Simulation summary

At the r2SCAN meta-GGA level, a (101̄0)-oriented surface of trigonal ordered W₀.₅Mo₀.₅N (P3̄m1) (4.9 Å thick film) shows a work function of 4.61 eV. According to DFT (PBEsol), a sheet of AlBN₂ (remark: doubtful: the cell and its end members may not have kept one structure) has an energy of mixing from BN and AlN as such sheets of 284.4 meV/atom. At the r²SCAN+rVV10 level, a sheet of 3R-NbS₂ (2 layers thick) shows a work function of 6.27 eV. At the rSCAN level, monoclinic ordered Sn₀.₅Ge₀.₂₅Si₀.₂₅ (Cm) shows a density of states within about 0.2 eV of the Fermi level of 0.366 states/eV per atom. According to DFT (PBEsol), cubic B₄P₃Sb (P4̄3m) (remark: doubtful) has a static permittivity of 10.6. According to SCAN, trigonal ordered Cd₀.₅Mg₀.₅S (P3m1) (remark: doubtful: it includes the strain energy of another functional's geometry) has an energy of formation of -1.22 eV per atom. According to rev-vdW-DF2, a neutral W vacancy in NbWTe4 (P-6m2) (24-atom cell) has a density of states within about 0.4 eV of the Fermi level of 0.729 states/eV per atom. According to PBE+D3(BJ), a sheet of MoTe2 (P21/m) (2 layers) has a cleavage energy of 0.62 J/m². At the r2SCAN meta-GGA level, neutral interstitial H in trigonal Si₅Sn (P31m) (supercell of 36 atoms, under silicon-rich conditions) (remark: doubtful: it includes the strain energy of another functional's geometry) shows a defect formation energy of 1.23 eV. According to r2SCAN meta-GGA, the (110) surface of V (Im-3m) (12.6 Å film) has a work function of 4.86 eV. Experimentally, V (bcc, Im-3m) has a work function of 4.3 eV (photoelectric emission). According to r2SCAN meta-GGA, a (010)-oriented surface of orthorhombic Mo₂Ta₃W (Amm2) (4.8 Å thick film) has a density of states within about 0.2 eV of the Fermi level of 0.990 states/eV per atom. At the DFT-LDA level, tetragonal ordered Sn₀.₂₅Si₀.₇₅ (I4̄2d) (remark: doubtful: the cell and its end members may not have kept one structure) shows an energy of mixing from Sn and Si in the I41/amd structure of 117.9 meV/atom. According to DFT (PBE), a (010)-oriented surface of orthorhombic AlAsGaP (Pmc2₁) (13.6 Å thick film) (remark: doubtful: it includes the strain energy of another functional's geometry) has a surface energy of 0.54 J/m². At the DFT (PBEsol) level, a (110)-oriented surface of NaCl-type BrNa (8.4 Å thick film) shows a mean distance to the nearest neighbour of 2.860 Å, a distance between the film's outermost nuclei of 6.423 Å and a shortest distance between two atoms of 2.842 Å. At the PBE+D3(BJ) level, Sb incorporated on the Se sublattice in tetragonal Bi₂O₂Se (I4/mmm) (1 in every 5 substituted) (remark: doubtful) shows a net spin moment of the cell of 0.962 μB and a largest spin moment on one atom of 0.171 μB. At the GFN1-xTB (tight binding) level, SiGe (P3m1) shows a calculated widest gap near the Fermi level of 0.308 eV and a calculated gap between filled and empty levels of 0.308 eV. Experimentally, Si0.5Ge0.5 (alloy, amorphous) has an optical gap of 1.43 eV (film, hydrogenated a-Si,Ge:H, about 50 at.% Ge, magnetron sputtered, Tauc plot). According to rSCAN, cubic N₄Sc₃Ti (Pm3̄m) (remark: doubtful: it includes the strain energy of another functional's geometry) has an energy of mixing from ScN and TiN in the Fm-3m structure of 21.17 meV/atom. At the PET-MAD-S 1.6 (machine-learned potential) level, Nb incorporated on the W sublattice in hexagonal NW (P6̄m2) (1 in every 18 substituted) shows a substitution energy of -2.29 eV. At the HSE06 hybrid DFT level, a sheet of rhombohedral GeSe₆Sn₂ (R3̄) (2 layers thick) shows a calculated band gap of 0.97 eV. According to PBE0@PBE, a sheet of SbAsI6 (R3) (2 layers) has a calculated smallest direct gap of 3.456 eV. At the DFT (PBEsol) level, monoclinic Cd₂Mg₇Te₁₀Zn (Pm) shows a mean distance from Zn to its 4 nearest neighbours of 2.678 Å and a mean distance from Mg to its 4 nearest neighbours of 2.786 Å. According to DFT-LDA, As incorporated on the O sublattice in rhombohedral ordered Sr₀.₅Ca₀.₅O (R3̄m) (1 in every 14 substituted) has a substitution energy of 7.71 eV. At the SevenNet-l3i5 (machine-learned potential) level, O incorporated on the F sublattice (next to 3 Ca, 6 F and 1 Pb) in orthorhombic Ca₃F₈Pb (Cmmm) (1 in every 16 substituted) shows a substitution energy of 3.69 eV. At the r2SCAN meta-GGA level, the (111) surface of diamond-cubic Ge (Fd-3m) (6.5 Å film, hydrogen-capped) shows an ionization potential of 4.79 eV. At the HSE06 hybrid DFT level, tetragonal ordered Ge₀.₅Si₂.₅N₄ (I4̄) shows a calculated widest gap near the Fermi level of 5.219 eV and a calculated gap between filled and empty levels of 5.219 eV. According to DFT (PBEsol), a neutral Te vacancy in PdTe2 (Pa-3) (24-atom cell, Te-rich) (remark: doubtful) has a defect formation energy of 1.90 eV. According to HSE06@PBE, neutral antisite Se on the S sublattice in a sheet of SSeW (cell size N_atoms = 36) has a calculated widest gap near the Fermi level of 2.298 eV and a calculated gap between filled and empty levels of 2.298 eV. At the revTPSS level, a sheet of monoclinic Bi₂S₃Sb₂Te₃ (C2/m) (1L) shows an ionization potential of 5.48 eV. According to PBE+D3(BJ), a sheet of monoclinic BiSe₄Ta (P2/m) (1L) has a mean distance to the nearest neighbour of 2.642 Å, a height between the outermost atoms of 3.228 Å, a lattice constant a of 3.751 Å and a lattice constant b of 6.940 Å. At the DFT (PBEsol) level, a (110)-oriented surface of CdGeP₂ chalcopyrite (4.0 Å thick film) shows a calculated band gap of 1.23 eV. Experiment gives bulk CdGeP2 (I-42d) a band gap of 1.8 eV. According to DFT (PBE), a (10-10) film of SeZn (approximately 10 Å thick) has an electron affinity of 4.04 eV. According to DFT-LDA, Ta incorporated on the Zr sublattice (site 1 of 2) in tetragonal GeO₈SiZr₂ (I4̄) (1 in every 4 substituted) (remark: doubtful: it includes the strain energy of another functional's geometry) has a substitution energy of 3.38 eV.